Calculations on cubic NiSe2 (space group No. 205) ((111) biaxial strain, ε = -3%) with DFT-PBEsol yield an average volume per atom of 16.0 Å3/atom. In the lab, unstrained NiSe2 (Pa-3) shows a volume of 17.65 Å³/atom (diffraction).